DFT results

According to r2SCAN+U, Cr2Mo3O12 [R-3c] has a magnetic moment of 0.00 μB per atom.
According to r2SCAN meta-GGA, tetragonal Cu3SbTe [P4/nmm, tetragonal] has a magnetic moment of 0.00 μB per atom.
At the r2SCAN meta-GGA level, orthorhombic MnNiSi [Pnma, orthorhombic] shows a magnetic moment of 1.02 μB per atom. As measured, it has a net moment of 0.873 μB/atom.
According to r2SCAN+rVV10, triclinic NiPdP4 [P-1, triclinic] has a magnetic moment of 0.00 μB per atom.
At the r2SCAN+rVV10 level, cubic InN [Pm-3n, cubic] shows a magnetic moment of 0.00 μB per atom.
According to r2SCAN meta-GGA, cubic GeB3O6 [Pa-3, cubic] has a magnetic moment of 0.00 μB per atom.
At the r2SCAN meta-GGA level, Zr16InC8Te7 [P-6m2] shows a magnetic moment of 0.00 μB per atom.
At the r2SCAN meta-GGA level, orthorhombic CoBe2Al4 [Cmcm, orthorhombic] shows a magnetic moment of 0.00 μB per atom.